Calculated properties

Q: What does r²SCAN give for Ta4N3 [I4/mmm, no. 139]?
A: The volume per atom is 11.8 Å^3/atom.

Task: estimate the r²SCAN result for CaV2O6 [C2/m].
Answer: average bond length from V to its 5 closest atoms 1.821 angstrom

Task: estimate the HSE12 result for Zr6PtIn [Pm-3].
Answer: incompressibility 121 GPa

Q: What does WC give for CsInZrF6 [C2, no. 5]?
A: The calculated bandgap is 4.10 eV.

Task: estimate the TM result for Ag2Ga2SSe3 [C2, no. 5].
Answer: formation energy -0.40 eV atom⁻¹

Task: estimate the r²SCAN result for beta-cobalt monoaluminide ([001]–[110] shear strain: +1.5%).
Answer: near-Fermi-level density of states (DOS, window half-width ≈ 0.2 eV) 0.398 states/eV per atom, mean Fermi velocity ⟨v_F⟩ 3.128 10⁵ m/s, strain energy per atom 1.257 meV atom⁻¹ and shear stress σ_s 2.419 GPa

Task: estimate the GGA-PBEsol result for orthorhombic AgCNS (-3% (001) biaxial strain).
Answer: volume per atom 19.2 Å^3/atom
In experiments on unstrained AgCNS (Pnnm), the volume is 20.16 Å³/atom (diffraction).

Task: estimate the HISS result for Ca2Al2Se5 [P-3m1, no. 164] (+1.5% (0001) biaxial strain).
Answer: calculated lowest direct band-gap energy E_dir 2.051 eV